Fe10Pd17Al3 (Cmm2) | r2SCAN (remark: the magnetic order is undecided) | magnetization M: 0.00 μ_B/atom
tetragonal Li2Mg12ScInS16 (#123) | r2SCAN | cell volume per atom: 17.8 Å^3/atom
YAlO3 (Imma) | r2SCAN | cell volume per atom: 10.1 Å^3/atom [measured: YAlO3 (P63/mmc): volume = 12.34 Å³/atom (diffraction)]
rhombohedral BN (boron nitride) (#160), Be replacing B | the study of a defect (r2SCAN, against HSE06's band edges) | defect formation energy at mid-gap under the most favorable growth conditions: -0.59 eV
orthorhombic Ni11Fe2O14 (#51), (001) facet | r2SCAN | surface energy γ: 0.79 J/m2
hexagonal ZnB6N6 (#189), (0001) facet | r2SCAN | surface energy γ: 0.06 J/m2
Al2SbAs (P63mc) | r2SCAN+rVV10 | shear modulus: 37 GPa | E-modulus: 93 GPa
olivine magnesium orthosilicate, (100) facet | r2SCAN (remark: on (100), next to Mg and O) | r2SCAN H2* dissociation barrier: 0.91 eV | energy barrier for dissociating gaseous H2 on the surface (r²SCAN): 0.73 eV | transition-state (TS) energy for H2 splitting at the r2SCAN level: 0.73 eV